Computed values

Mg$_{2}$La (space group P$\bar{6}$2m) was studied in r2SCAN+rVV10, where its volume per atom equals 29 Å³/atom. In the lab, Mg2La (Fd-3m) shows a volume of 28.27 Å³/atom (diffraction).